Compound & Space group & Case & Functional & Result & expt. \\
\hline
Pb2CdO2Cl2 & C2/m & - & hybrid DFT (HSE06) & computed bandgap 3.3 eV & - \\
Cs4SiS4 & P42/nmc & (110) surface & DFT (r2SCAN) & IP 3.4 eV & - \\
ordered ZnSe$_{0.8}$S$_{0.2}$ & R3m & - & hybrid DFT (HSE06) & formation energy from the elements -0.9 eV atom⁻¹ & - \\
Ag3P11 & Cm & - & hybrid DFT (HSE06) & computed minimum vertical gap between the valence and conduction bands 1.86 eV & - \\
CsK$_2$Au$_7$ & Amm2 & - & the RPA on the volume (on r2SCAN's orbitals) & V$_0$ (RPA) 27.08 Å³ per atom & - \\
AgCdF3 & #161 & - & DFT (r2SCAN) & mean atomic volume 15 Å³ per atom & - \\
SnTe$_2$ & P-3m1 & - & rev-vdW-DF2 & computed bandgap 0.0 eV & - \\
monoclinic Ga$_2$Se$_3$ & - & - & DFT (r2SCAN) & modulus of rigidity (G) 23.2 GPa; Young's modulus 57 GPa & Ga2Se3 (F-43m): Young's modulus = 60.5 GPa (Berkovich nanoindentation) \\